r²SCAN+U predicts that Ni1 O4 Ta1 (#109) has a shear modulus of 91 GPa and a Young's modulus of 235 GPa.

HSE06, of the electrons alone, at long wavelengths gives O7 Pa2 Pb2 (#65) a birefringence of 0.136 and a refractive index of 2.287.

r²SCAN, from the optical spectrum predicts that Ag1 Sb3 Sn2 (#164) has a plasma energy of the free electrons of 7.17 eV.

r2SCAN predicts that InGaN2 (P3m1) has a lattice thermal conductivity along a at 300 K by the Boltzmann equation in r2SCAN of 83.15 W/(m K), a lattice thermal conductivity along b at 300 K by the Boltzmann equation in r2SCAN of 83.15 W/(m K), a lattice thermal conductivity along c at 300 K by the Boltzmann equation in r2SCAN of 64.77 W/(m K), a free path beyond which half of the heat is carried at 300 K by the Boltzmann equation in r2SCAN of 214.6 nm, a mean lattice thermal conductivity with one isotope of each element at 300 K by the Boltzmann equation in r2SCAN of 80.44 W/(m K) and a share of the heat-carrying phonons' scattering that is by four-phonon collisions at 300 K by the Boltzmann equation in r2SCAN of 6.0 %.

PBEsol, with HSE06's band energies gives SrCa3O4 (Cmmm) (carriers: electrons) an electron mobility from full matrix elements, along the best axis of 63 cm²/(V s), a weighted electron mobility, the mobility times the density-of-states mass to the power 3/2 of 37 cm²/(V s), a momentum relaxation time of electrons of 20 fs, a size of the Seebeck coefficient with 10¹⁸ electrons per cm³, by that model of 440 μV/K, an acoustic phonons' share of the electrons' resistance, to the nearest 5% of 0.00 % and an electrons' density-of-states mass on HSE06's bands of 0.75 mₑ.

Boltzmann equation in the hybrid HSE06 gives As6 Ba2 Cu7 O24 (#2) (remark: without scattering by spins) a ratio of the best direction's lattice thermal conductivity to the worst's at 300 K by the Boltzmann equation in HSE06 of 1.57, a lattice thermal conductivity in its worst direction at 300 K by the Boltzmann equation in HSE06 of 1.35 W/(m K) and a mean lattice thermal conductivity in HSE06 at 300 K of 1.76 W/(m K).

Boltzmann equation in r²SCAN predicts that Cu2Al2SeS3 (C2) has a share of the lattice thermal conductivity that is tunnelling between modes at 300 K by the Boltzmann equation in r2SCAN of 1.90 %, a ratio of the best direction's lattice thermal conductivity to the worst's at 300 K by the Boltzmann equation in r2SCAN of 1.09, a lattice thermal conductivity in its worst direction at 300 K by the Boltzmann equation in r2SCAN of 5.76 W/(m K), a mean width of the phonons, as a share of their frequency, in r2SCAN at 300 K of 2.5 % and a mean lattice thermal conductivity in r2SCAN at 300 K of 6.07 W/(m K).

r2SCAN gives Ag1 Li2 Sn1 (#216) a root-mean-square Fermi velocity of 10.73 10⁵ m/s, a plasma frequency along a of 6.66 eV, a plasma frequency along b of 6.66 eV and a plasma frequency along c of 6.66 eV.

r²SCAN+rVV10 gives elpasolite K₂NaScF₆ (#225) a formation energy of -3.63 eV per atom.

r2SCAN predicts that defect chalcopyrite CdGa₂S₄ (#82) (temperature: 300) has a lattice thermal conductivity in its best direction at 300 K by the Boltzmann equation in r2SCAN of 7.79 W/(m K), a mean lattice thermal conductivity with one isotope of each element at 300 K by the Boltzmann equation in r2SCAN of 7.78 W/(m K), a share of the heat-carrying phonons' scattering that is by four-phonon collisions at 300 K by the Boltzmann equation in r2SCAN of 11.0 %, a free path beyond which half of the heat is carried at 300 K by the Boltzmann equation in r2SCAN of 132.1 nm, a lattice thermal conductivity along a at 300 K by the Boltzmann equation in r2SCAN of 7.47 W/(m K) and a lattice thermal conductivity along b at 300 K by the Boltzmann equation in r2SCAN of 7.47 W/(m K).

r2SCAN predicts that Ba3 Zn4 (#71) has a volume of 33.0 Å³ per atom.

r2SCAN gives spinel Sn₃N₄ (#227) a lattice thermal conductivity along a at 300 K by the Boltzmann equation in r2SCAN of 43.28 W/(m K), a lattice thermal conductivity along b at 300 K by the Boltzmann equation in r2SCAN of 43.28 W/(m K), a lattice thermal conductivity along c at 300 K by the Boltzmann equation in r2SCAN of 43.28 W/(m K), a free path beyond which half of the heat is carried at 300 K by the Boltzmann equation in r2SCAN of 327.3 nm, a mean lattice thermal conductivity with one isotope of each element at 300 K by the Boltzmann equation in r2SCAN of 46.06 W/(m K) and a share of the heat-carrying phonons' scattering that is by four-phonon collisions at 300 K by the Boltzmann equation in r2SCAN of 2.4 %.

r2SCAN gives a (011̄2)-oriented surface of Al1 O3 Sc1 (#148) a surface energy of 1.46 J/m².

PBEsol, with the gap widened to HSE06's predicts that Be1 Te2 Zn1 (#122) (carriers: electrons) has an electronic permittivity with the gap widened to HSE06's of 7.3 and a static permittivity with the gap widened to HSE06's of 9.3.

r2SCAN gives Li2Ti4O9 (P-3c1) a shear modulus of 73 GPa and a Young's modulus of 186 GPa.

r2SCAN gives La2Cu7Ga3 (P2/m) a magnetic moment of 0.00 μB per atom.

Boltzmann equation in r²SCAN gives Mg1 Se1 Te1 Zn1 (#156) a share of the lattice thermal conductivity that is tunnelling between modes at 300 K by the Boltzmann equation in r2SCAN of 0.27 %, a ratio of the best direction's lattice thermal conductivity to the worst's at 300 K by the Boltzmann equation in r2SCAN of 1.40, a lattice thermal conductivity in its worst direction at 300 K by the Boltzmann equation in r2SCAN of 10.68 W/(m K), a mean width of the phonons, as a share of their frequency, at 300 K by the Boltzmann equation in r2SCAN of 0.92 % and a mean lattice thermal conductivity in r2SCAN at 300 K of 13.5 W/(m K).

r2SCAN predicts that a (121)-oriented surface of Er4 Ge4 Na1 (#62) has a surface energy of 1.11 J/m².

Boltzmann equation in r²SCAN+rVV10, with S's mass set to 79 gives Bi4In2S9 (P-3c1) (temperature: 300, mass of: S, mass: 79.0) a share of the lattice thermal conductivity that is tunnelling between modes at 300 K by the Boltzmann equation in r2SCAN, with one element's mass changed of 39.17 %, a share of the heat-carrying phonons' scattering that is by four-phonon collisions at 300 K by the Boltzmann equation in r2SCAN, with one element's mass changed of 7.3 %, a free path beyond which half of the heat is carried at 300 K by the Boltzmann equation in r2SCAN, with one element's mass changed of 17.5 nm, a lattice thermal conductivity along a at 300 K by the Boltzmann equation in r2SCAN, with one element's mass changed of 0.98 W/(m K), a lattice thermal conductivity along b at 300 K by the Boltzmann equation in r2SCAN, with one element's mass changed of 0.98 W/(m K) and a lattice thermal conductivity along c at 300 K by the Boltzmann equation in r2SCAN, with one element's mass changed of 1.09 W/(m K).

r2SCAN predicts that Ho1 Ni1 Sb2 (#129) has a volume of 21.9 Å³ per atom.

As measured, CuInS2 (chalcopyrite, I-42d) has a band gap of 1.5 eV (298 K). an optimally tuned hybrid with spin-orbit coupling predicts that CuAu-ordered CuInS₂ has a calculated band gap of 1.19 eV.

r2SCAN gives P1 Pb2 Pd3 (#36) a volume of 19.4 Å³ per atom.

When CaGeO3 (Pnma) is measured, the volume is 10.32 Å³/atom (diffraction). r2SCAN gives CaGeO₃ perovskite (#62) a volume of 10.4 Å³ per atom.

r2SCAN predicts that Cu1 Ga2 Sc3 (#164) has a magnetic moment of 0.00 μB per atom.

G0W0 with spin-orbit coupling predicts that In1 Sc1 Te3 (#160) has a calculated band gap of 1.28 eV.

r2SCAN gives Cu2 Si1 Zn1 (#225) a calculated band gap of 0.00 eV.

phonons alone in r²SCAN, at 300 K predicts that In5 Mg1 O8 (#216) has a mean free path of electrons at 300 K in r2SCAN, with any correction for spin-orbit coupling of 11.0 nm and a phonon-limited resistivity at 300 K of 42.37 μΩ cm.

r²SCANh predicts that Cd1 Hg2 Se1 Te2 (#36) has a formation energy of -0.39 eV per atom.

r2SCAN predicts that Ba1 Mn2 P2 (#139) has a density of 4.82 g/cm³, an energy above competing phases of -225 meV/atom and a cohesive energy of 4.10 eV/atom.

As measured, Al0.5Ga0.5As (alloy, F-43m) has a thermal conductivity of 11 W/(m K) (alloy). HSE06 gives CuPt-ordered GaAlAs₂ a lattice thermal conductivity along a at 300 K by the Boltzmann equation in HSE06 of 46.44 W/(m K), a lattice thermal conductivity along b at 300 K by the Boltzmann equation in HSE06 of 46.44 W/(m K), a lattice thermal conductivity along c at 300 K by the Boltzmann equation in HSE06 of 39.24 W/(m K), a free path beyond which half of the heat is carried at 300 K by the Boltzmann equation in HSE06 of 211.6 nm, a mean lattice thermal conductivity with one isotope of each element at 300 K by the Boltzmann equation in HSE06 of 44.87 W/(m K) and a share of the heat-carrying phonons' scattering that is by four-phonon collisions at 300 K by the Boltzmann equation in HSE06 of 10.0 %.

When Ni1 O1 (Fm-3m) is measured, the volume is 9.12 Å³/atom (diffraction). HSE06 gives Ni1 O1 (#225) a volume of 9.1 Å³ per atom.

r2SCAN gives Al1 C1 N1 Si1 (#26) a bulk modulus of 216 GPa.